First-principles data

ThBiSe (space group P4/nmm) / r2SCAN+rVV10 / calculated bandgap 0.00 eV
coesite (silica) / HSE06 / calculated lowest direct bandgap 7.90 eV [measured: SiO2 (P42/mnm): optical gap = 8.75 eV (single crystal, 290 K, optical absorption threshold)]